Task: estimate the DFT (r2SCAN) result for Ir4Co4Si3Ge (space group Pm).
Answer: calculated VBM–CBM gap 0.0 eV

Task: estimate the DFT-PBEsol result for Ni5GeSi (space group P4/mmm) (+2% biaxial strain in the (110) plane, other dimensions held).
Answer: calculated VBM–CBM gap 0.0 eV

Q: What does hybrid DFT (HSE06) give for orthorhombic ZnMnO2F2 (space group Cmmm)?
A: The calculated VBM–CBM gap is 0.0 eV.

Task: estimate the hybrid DFT (HSE06) result for tetragonal SrSnO3 (space group I4/mcm) (-3.6% uniaxial strain along [110], other dimensions held).
Answer: calculated VBM–CBM gap 4.0 eV
Experimentally, unstrained SrSnO3 (Pnma) has a band gap of 3.93 eV.

Q: What does DD-RSH-CAM give for Y2AsPO6 (space group R3m)?
A: The calculated VBM–CBM gap is 6.3 eV.

Task: estimate the hybrid DFT (HSE06) result for orthorhombic ScPb2NbO6 (space group Amm2).
Answer: calculated VBM–CBM gap 3.9 eV
Experimentally, ScPb2NbO6 (alloy, Pm-3m) has a band gap of 3.2 eV (optical absorption edge).

Q: What does TPSS give for trigonal GeIn4STe6 (space group P-3m1)?
A: The calculated VBM–CBM gap is 0.0 eV.

Q: What does evGW@r²SCAN give for rhombohedral BiGa2FeO6 (space group R3) (same cell size and shape as BiIn2FeO6)?
A: The calculated VBM–CBM gap is 3.5 eV.

Q: What does DFT-PBEsol give for tetragonal silver gallium telluride (space group I-42d)?
A: The calculated VBM–CBM gap is 0.3 eV.
Measurements on AgGaTe2 (I-42d) find a band gap of 1.32 eV (chalcopyrite, 300 K).

Task: estimate the HSE06+D3 result for monoclinic C4O2S4 (space group P2_1/c) (external pressure of 1.5 GPa).
Answer: calculated VBM–CBM gap 3.4 eV

Task: estimate the hybrid DFT (HSE06) result for SrMg2Hg2 (space group I4/mmm) (+2.4% biaxial strain in the (100) plane).
Answer: calculated VBM–CBM gap 0.0 eV

Q: What does DFT (r2SCAN) give for rhombohedral Ti2NbCo6Ni3 (space group R3m)?
A: The calculated VBM–CBM gap is 0.0 eV.